* Ag (Fm-3m), +4.5% shear strain between [110] and [001]: GGA-PBE theoretical band gap E_g 0.0 eV; vs experiment: unstrained Ag (Fm-3m): band gap 0 eV (a metal, no gap)